DFT results

With PET-MAD-S 1.6 (machine-learned potential), we obtain for HfPtSe4 (P2/m) (remark: doubtful: it includes the strain energy of another functional's geometry) a formation energy from the elements of -0.89 eV atom⁻¹.
With LDA+SOC, we obtain for zincblende tantalum(IV) carbide a D(E) averaged from about 0.2 eV below to about 0.2 eV above E_F of 0.365 states/eV per atom and a mean magnitude of the group velocity on the Fermi surface of 6.810 10⁵ m/s.
Calculations on rock-salt TiN (Fm-3m) with DFT-LDA yield a D(E) averaged from about 0.2 eV below to about 0.2 eV above E_F of 0.404 states/eV per atom and a mean magnitude of the group velocity on the Fermi surface of 7.299 10⁵ m/s.
With DFT (PBEsol), we obtain for Fe2Co7Pt (P3m1) (remark: doubtful: it includes the strain energy of another functional's geometry) a formation energy from the elements of 0.09 eV atom⁻¹.
With GFN1-xTB (tight binding), we obtain for Ga6N5P (Cm) a volume per atom of 14.5 A^3/atom.
Calculations on Al4Se3Te3 (P2/m) (+0.75% (001) biaxial strain) with PBE+D3(BJ) yield a volume per atom of 23.9 A^3/atom.
Calculations on wurtzite zinc monosulfide (P63mc) (uniaxially strained by -1.5% along [1-100]) with DFT-LDA yield a directionally averaged hole effective mass (harmonic mean) of 0.468 m0, a total energy per atom referenced to zero strain of 1.159 meV/atom and a uniaxial stress (+ tensile, − compressive) of -1.306 GPa. As measured, unstrained ZnS (P63mc) has a hole mass of 0.49 m_e (in the basal plane, top).
Calculations on layered perovskite rubidium lanthanum tantalate (+2% (110) biaxial strain) with HSE06@PBE yield a computed minimum direct band gap of 4.316 eV.
Calculations on MgSn3O4 (P4mm) (pressurized to 2 GPa) with MACE-MPA-0+D3(BJ) (machine-learned potential) yield a volume per atom of 16.4 A^3/atom.
With DFT (PBEsol), we obtain for rock-salt SrSe (Fm-3m) (-2.4% uniaxial strain along [001]) a computed minimum direct band gap of 2.554 eV. Experimentally, unstrained SrSe (NaCl structure, Fm-3m) has a smallest direct gap of 4.47 eV (2 K, at X).
Calculations on Cs2LiVS4 (Fddd) with HSE06 hybrid DFT yield a computed minimum direct band gap of 2.649 eV.
Calculations on β-trisilicon tetranitride (P63/m) (-1.2% (0001) biaxial strain) with DFT (PBEsol) yield a total energy per atom referenced to zero strain of 5.393 meV/atom and a mean biaxial stress (tension positive) of -6.760 GPa.
Calculations on Cu2InAlO4 (P2/m) ((001) in-plane biaxial strain of -2.4%, no out-of-plane cell relaxation) with DFT (PBE) yield an avg. NN distance r_NN of 1.893 Å, a minimum first-shell coordination distance d_min of O of 1.841 Å and a maximum first-shell O–neighbour separation r_max of 2.174 Å.
Calculations on GeTa4C4Sn (P3m1) (sheared by +3.38% between the [11-20] and [1-100] axes) with DFT (PBEsol) yield a D(E) averaged from about 0.2 eV below to about 0.2 eV above E_F of 0.319 states/eV per atom, a total energy per atom referenced to zero strain of 0.569 meV/atom and a shear stress of 0.298 GPa.
With PBE0, we obtain for W2SSe3 (P-3m1) (P-3m1-ordered, unlike-pair fraction 5%) (remark: doubtful: it includes the strain energy of another functional's geometry) a total energy with respect to the P3m1-ordered phase of 0.509 meV/atom.
Calculations on HfRuNbN3 (Imm2) (pressurized to 16 GPa) with DFT (PBE) yield a D(E) averaged from about 0.2 eV below to about 0.2 eV above E_F of 0.309 states/eV per atom.
Calculations on Ge4SeS3 (Cm) with vdW-DF2 yield a computed electronic band gap of 0.59 eV.
Calculations on In3GaAl2N6 (Cm) (+1.2% (001) biaxial strain) with rev-vdW-DF2 yield a conduction-band effective mass of 0.13 m0.
With r2SCAN+D3(BJ), we obtain for ZrSnSe4 (C2/m) a volume per atom of 26.1 A^3/atom.
Calculations on a 2D form of moly disulfide (ε_biax = -1.6% in plane) with HSE06 hybrid DFT yield a computed electronic band gap of 2.48 eV.
With DFT (PBEsol), we obtain for Sc3InAlN5 (I4mm) (+3% biaxial strain in the (110) plane, other dimensions held) an avg. NN distance r_NN of 2.149 Å, a minimum first-shell coordination distance d_min of N of 2.049 Å and a maximum first-shell N–neighbour separation r_max of 2.550 Å.
Calculations on simple cubic elemental antimony (pressurized to 1.5 GPa) with r2SCAN meta-GGA yield a computed electronic band gap of 0.00 eV. In the lab, Sb (amorphous) at ambient pressure shows a band gap of 0.1 eV.
With MACE-MPA-0+D3(BJ) (machine-learned potential), we obtain for Mo4S4SeTe3 (P3m1) (sheared by +3% between the [11-20] and [1-100] axes) a total energy per atom referenced to zero strain of 4.025 meV/atom and a shear stress of 2.121 GPa.
Calculations on Zr3SiO8 (P-4m2) with SevenNet-0+D3(BJ) (machine-learned potential) yield a volume per atom of 10.8 A^3/atom.